Calculations on titanium dodecaberyllide (#139) with LAK yield a volume of 9 Å³ per atom.
With HSE06+D3, we obtain for α-bismuth orthoniobate (remark: of the electrons alone, at long wavelengths) a refractive index of 2.29 and a birefringence of 0.0767.
Calculations on chromium dichloride (#58) with revTPSS yield a formation energy of -0.9 eV per atom. In the lab, it shows a formation enthalpy of -94.5 kcal/mol (orthorhombic, 298 K).
Calculations on pyrite cobalt disulphide with rev-vdW-DF2 yield a volume of 14 Å³ per atom. Measurements on it find a volume of 14.16 Å³/atom (295 K, diffraction).